Co2MnO6 (cobalt manganese oxide) [P-1, #2]
functional: hybrid DFT (HSE06)
calculated least direct gap: 2.42 eV

C22H26N4O4 [P-1, #2]
functional: hybrid DFT (HSE06)
calculated least direct gap: 5.30 eV
calculated band gap with spin-orbit coupling: 5.22 eV

Ba2ZnTeO6 [Fm-3m, #225]
functional: hybrid DFT (HSE06)
calculated least direct gap: 2.62 eV
calculated band gap with spin-orbit coupling: 2.62 eV
calculated least direct gap with spin-orbit coupling: 2.62 eV
lab value: Ba2ZnTeO6 (12-layer polytype, R-3m): band gap = 3.52 eV (powder, UV-visible absorption)

orthorhombic perovskite CaZrS3
functional: hybrid DFT (HSE06)
calculated least direct gap: 2.03 eV
calculated band gap with spin-orbit coupling: 2.01 eV

Tl3YPu2S6 [C2/m]
functional: hybrid DFT (HSE06)
calculated least direct gap: 2.51 eV

AuS (gold sulfide) [C2/m, #12]
functional: r2SCAN+rVV10
calculated least direct gap: 1.19 eV
calculated band gap with spin-orbit coupling: 0.17 eV

Ce2ThS5 (cerium thorium sulfide) [Pnma, #62]
functional: hybrid DFT (HSE06)
calculated least direct gap: 2.19 eV

NiCr2Se4 [C2/m]
functional: hybrid DFT (HSE06)
calculated least direct gap: 0.99 eV

K3MgIn3Cl8 (potassium magnesium indium chloride) [R-3m, #166]
functional: hybrid DFT (HSE06)
calculated least direct gap: 4.07 eV
calculated band gap with spin-orbit coupling: 4.00 eV

Rb3HTe2O8 [C2/m, #12]
functional: hybrid DFT (HSE06)
calculated least direct gap: 4.58 eV
calculated band gap with spin-orbit coupling: 4.56 eV
calculated least direct gap with spin-orbit coupling: 4.59 eV

K4BaV2S8 (potassium barium vanadium sulfide) [Ibam, #72]
functional: hybrid DFT (HSE06)
calculated least direct gap: 2.53 eV
calculated band gap with spin-orbit coupling: 2.50 eV

NaPbMnO4 (sodium lead manganese oxide) [Imma, #74]
functional: hybrid DFT (HSE06)
calculated least direct gap: 1.97 eV
calculated band gap with spin-orbit coupling: 1.85 eV

Ba2ZrGeO6 [Fm-3m]
functional: DFT (r2SCAN)
calculated least direct gap: 4.54 eV

Na2DySbTe4 [P2/m, #10]
functional: hybrid DFT (HSE06)
remark: 4f levels left out
calculated least direct gap: 1.71 eV
calculated band gap with spin-orbit coupling: 1.31 eV
calculated least direct gap with spin-orbit coupling: 1.52 eV

Ba2LuO4 [I4/mmm]
functional: hybrid DFT (HSE06)
calculated least direct gap: 0.34 eV

TlBaFe2Br8 (thallium barium iron bromide) [P1, #1]
functional: hybrid DFT (HSE06)
calculated least direct gap: 1.57 eV
calculated band gap with spin-orbit coupling: 1.56 eV